formula & symmetry & case & functional & result & expt. \\
\hline
rock-salt CaO & Fm-3m & +1.5% uniaxial strain along [110] & r2SCAN meta-GGA & lowest optical phonon frequency at Γ (imaginary shown as negative) 276.7 cm⁻¹ & - \\
CoPdSi & F$\bar{4}$3m, cubic & - & DFT (PBEsol) & lowest optical phonon frequency at Γ (imaginary shown as negative) 244.1 cm⁻¹; electron-phonon interaction constant lambda 0.141; mean free path of electrons at 300 K 17.73 nm & - \\
MgPbSn$_{4}$Se$_{6}$ & P2/m, monoclinic & +3.6% shear deformation between [001] and [010] & r2SCAN meta-GGA & lowest optical phonon frequency at Γ (imaginary shown as negative) -68.11 cm⁻¹ & - \\
TaPt$_{3}$ & Pm$\bar{3}$m, cubic & - & HSE06 hybrid DFT & lowest optical phonon frequency at Γ (imaginary shown as negative) 98.37 cm⁻¹ & - \\
GaAlS$_{2}$Se & Cm, monoclinic & (100)-plane biaxial strain: +1% & HSE06 hybrid DFT & lowest optical phonon frequency at Γ (imaginary shown as negative) 89.77 cm⁻¹ & - \\
Al$_{3}$NP$_{2}$ & P$\bar{4}$m2, tetragonal & ε_[001] = +1.5%, uniaxial & r2SCAN meta-GGA & lowest optical phonon frequency at Γ (imaginary shown as negative) 103.4 cm⁻¹; direction-averaged lattice contribution to the thermal conductivity at 300 K 33.37 W/(m K); lattice thermal conductivity perpendicular to the c axis at 300 K 38.22 W/(m K); lattice contribution to the c-axis thermal conductivity at 300 K 23.67 W/(m K); Tr(κ$_{L}$)/3 at 300 K with zero isotopic mass variance 33.37 W/(m K) & - \\
Al$_{7}$NAs$_{6}$ & R3m, rhombohedral & - & PET-OMat-S (machine-learned potential) & lowest optical phonon frequency at Γ (imaginary shown as negative) 15.66 cm⁻¹ & - \\
Ruddlesden–Popper Sr$_{4}$Ti$_{3}$O$_{10}$ & - & +1% biaxial (001) strain at constant perpendicular cell length & DFT (PBEsol) & lowest optical phonon frequency at Γ (imaginary shown as negative) -95.13 cm⁻¹; ε$_{∞}$ (isotropic average) 5.657; directionally averaged long-wavelength refractive index 2.378; birefringence Δn (n$_{e}$ − n$_{o}$) -0.043 & unstrained Sr4Ti3O10 (I4/mmm): electronic permittivity = 4.7 (powder, infrared reflectivity fit) \\